Simulation summary

Li<sub>5</sub>Sb (R32), +0.8% biaxial strain in the (0001) plane | PET-MAD-S 1.6 (machine-learned potential) | strain energy E<sub>s</sub>: 0.336 meV/atom | average in-plane stress (σ<sub>xx</sub> + σ<sub>yy</sub>)/2 (tensile > 0): 0.368 GPa
PtCs<sub>2</sub>I<sub>6</sub> (Fm-3m), +2.4% biaxial strain in the (001) plane, other dimensions held | r2SCAN | calculated band-gap energy: 0.82 eV; vs experiment: unstrained PtCs2I6 (Fm-3m): optical gap = 1.3 eV (powder, UV-vis-NIR with integrating sphere)
Sn<sub>2</sub>GaNbO<sub>6</sub> (P4/mmm) | mBJ (remark: doubtful) | harmonic average of the effective mass of holes over crystal directions: 0.493 mₑ
NbTa<sub>2</sub>HfN<sub>4</sub> (Cmmm), at 3 GPa | PBE | length of lattice vector a: 6.264 Å | unit-cell edge length b: 8.859 Å | cell parameter along the c axis: 3.140 Å | ρ<sub>calc</sub>: 13.14 g/cc | mean distance to the closest neighbouring atom: 2.208 Å | shortest Nb–neighbor distance in the first coordination shell: 2.228 Å
simple cubic Sb | PBE | volume per atom: 29.9 Å^3/atom; vs experiment: volume = 31.55 Å³/atom (diffraction)
GaCuO<sub>2</sub> (P3m1) | WC | density of states N(E) averaged over approximately E<sub>F</sub> ± 0.2 eV: 0.410 states/eV per atom | average Fermi velocity: 1.373 10⁵ m/s | DOS spin polarization near E<sub>F</sub>: -18.94 % | maximum spin magnetic moment on a single atom: 0.109 Bohr magnetons
Co2Ir2GeSi3 (Pm), on the lattice of Co2Ni2GeSi3 | PBEsol | mean distance to the closest neighbouring atom: 2.258 Å | average Ir-site bond length (10 nearest neighbors): 2.538 Å
Al<sub>2</sub>Co<sub>4</sub>NbTi (Pmm2), +2% uniaxial strain along [001] | RPBE | density of states N(E) averaged over approximately E<sub>F</sub> ± 0.2 eV: 0.969 states/eV per atom